Calculated properties

PBEsol predicts that TaSiCSn [Pmm2] (at 2.5 GPa) has a volume of 16.2 Å³/atom.
PBE predicts that CuIn2 [Amm2] (at 1 GPa) has a volume of 22.6 Å³/atom.
PET-MAD-S 1.6 (machine-learned potential) gives Ru2HgSi [P4/mmm] (+1.2% uniaxial strain along [110]) a volume of 14.6 Å³/atom.
PET-OMAD-S+D3(BJ) (machine-learned potential) predicts that ordered Mg0.125Zn0.875O [Pm] has a volume of 11.6 Å³/atom.
PBEsol predicts that Li2SbNbO6 [P4/m] has a volume of 11.2 Å³/atom.
PET-MAD-S 1.6 (machine-learned potential) gives GeTeO4 [Cmmm] (external pressure of 5 GPa) a volume of 11.6 Å³/atom.
r2SCAN gives InMo [Pm-3m] a volume of 17.8 Å³/atom.
AM05 predicts that rock-salt LaSb [Fm-3m] (at 1 GPa) has a volume of 33.1 Å³/atom. Measurements on LaSb (Fm-3m) at ambient pressure find a volume of 34.35 Å³/atom (diffraction).
EAM (force field) predicts that Pt [Fm-3m] has a volume of 15.1 Å³/atom. As measured, Pt (Fm-3m) has a volume of 15.09 Å³/atom (diffraction).
PBE gives ZrVW [Imma] (-1.2% equibiaxial strain in (010)) a volume of 17.4 Å³/atom.
PBE gives ZrWN2 [P-6] a volume of 11.9 Å³/atom.
WC gives AgAlO2 [Pna21] (+2.4% biaxial strain in the (010) plane) a volume of 12.9 Å³/atom. In the lab, unstrained AgAlO2 (Pna21) shows a volume of 12.73 Å³/atom (diffraction).
PBE predicts that ordered Ta0.25Nb0.75S2 [P2/m] (-1.5% equibiaxial strain in (001)) has a volume of 19.5 Å³/atom.
PBE+D3(BJ) predicts that W3ReS6Se2 [P3m1] has a volume of 17.8 Å³/atom.
PBEsol predicts that Li2GeO3 [Cmc21] has a volume of 10.6 Å³/atom. In experiments on it, the volume is 10.66 Å³/atom (diffraction).
PET-OMAD-S (machine-learned potential) gives 8H-SiC [P63mc] (+0.8% biaxial strain in the (10-10) plane) a volume of 10.5 Å³/atom. As measured, unstrained SiC (8-layer polytype, P63mc) has a volume of 10.34 Å³/atom (diffraction).
PET-MAD-S 1.6+D3(BJ) (machine-learned potential) gives Sc5AlN6 [C2/m] a volume of 10.7 Å³/atom.
LAK predicts that SiSn [Pm-3m] has a volume of 21.2 Å³/atom.
PBEsol predicts that In6PNAs4 [Pmm2] (+1.2% equibiaxial strain in (001)) has a volume of 25.4 Å³/atom.
PBEsol predicts that HfZr2N3 [P-6m2] has a volume of 11.6 Å³/atom.
PBEsol gives InGa2N3 [Cm] (-3% equibiaxial strain in (001)) a volume of 12.2 Å³/atom.
PBEsol predicts that Ti3Zn [Pmm2] (-0.75% equibiaxial strain in (001)) has a volume of 15.7 Å³/atom.
PBEsol gives Cs3As [P63/mmc] a volume of 44.9 Å³/atom. Experimentally, Cs3As (P63cm) has a volume of 46.77 Å³/atom (293 K, diffraction).
WC gives CaC2-type LaC2 (-0.8% [001] uniaxial strain) a volume of 16.3 Å³/atom. In the lab, unstrained LaC2 (I4/mmm) shows a volume of 16.95 Å³/atom (diffraction).